Calculated properties

Task: estimate the EAM (force field) result for B2 CoAl (Pm-3m) (at 15 GPa) (remark: without LO-TO splitting).
Answer: ω_max(Γ) 340 1/cm

Q: What does rev-vdW-DF2 give for a sheet of SnGeSe2 (+4% biaxial strain in its plane) (remark: without LO-TO splitting)?
A: The ω_max(Γ) is 220 1/cm.

Task: estimate the MACE-MPA-0 (machine-learned potential) result for rutile SnO2 (P42/mnm) (+1.6% biaxial strain in the (001) plane, other dimensions held) (remark: without LO-TO splitting).
Answer: ω_max(Γ) 670 1/cm
Experimentally, unstrained SnO2 (rutile, P42/mnm) has a highest zone-centre phonon of 779.2 cm⁻¹ (powder, Raman).

Q: What does DFT (PBE) give for Cu₃HgC (Pm3̄m) (under biaxial strain of -1.2% in the (001) plane) (remark: without LO-TO splitting)?
A: The ω_max(Γ) is 590 1/cm.

Q: What does PET-OMat-S (machine-learned potential) give for TiTaRu₂ (P4/mmm) (remark: without LO-TO splitting)?
A: The ω_max(Γ) is 272 1/cm.

Task: estimate the DFT (PBEsol) result for La2O2Se (P-3m1) (+1% biaxial strain in the (10-10) plane) (remark: without LO-TO splitting).
Answer: ω_max(Γ) 379 1/cm

Task: estimate the PBE+D3(BJ) result for SnO (Pmn21) (+2.25% shear strain between [001] and [100]) (remark: without LO-TO splitting).
Answer: ω_max(Γ) 463 1/cm

Task: estimate the Tersoff (force field) result for ordered Ge₀.₁₂₅Si₀.₈₇₅ (P4̄3m) (uniaxially strained by +2% along [111]) (remark: without LO-TO splitting).
Answer: ω_max(Γ) 523 1/cm

Task: estimate the PET-OMat-S (machine-learned potential) result for an isolated sheet of CuCl (remark: without LO-TO splitting).
Answer: ω_max(Γ) 209 1/cm

Q: What does DFT (PBE) give for Zr₂CN (P4/mmm) (uniaxially strained by +3% along [001]) (remark: without LO-TO splitting)?
A: The ω_max(Γ) is 512 1/cm.

Task: estimate the SevenNet-l3i5 (machine-learned potential) result for Cs₂FeCl₄ (I4/mmm) (remark: without LO-TO splitting).
Answer: ω_max(Γ) 228 1/cm

Task: estimate the MACE-MPA-0 (machine-learned potential) result for WB₄ (Immm) (under biaxial strain of -0.75% in the (001) plane) (remark: without LO-TO splitting).
Answer: ω_max(Γ) 810 1/cm

Q: What does SevenNet-l3i5 (machine-learned potential) give for SnGeSi₂S₈ (Imm2) (remark: without LO-TO splitting)?
A: The ω_max(Γ) is 425 1/cm.

Task: estimate the PET-MAD-S 1.6 (machine-learned potential) result for Ba₃WSe₆ (Fm3̄m) (remark: without LO-TO splitting).
Answer: ω_max(Γ) 276 1/cm

Task: estimate the PET-OMat-S+D3(BJ) (machine-learned potential) result for 1T-SnSe₂ (at a pressure of 2 GPa) (remark: without LO-TO splitting).
Answer: ω_max(Γ) 238 1/cm

Q: What does PET-OMAD-S (machine-learned potential) give for In₅BN₆ (Cm) (remark: without LO-TO splitting)?
A: The ω_max(Γ) is 995 1/cm.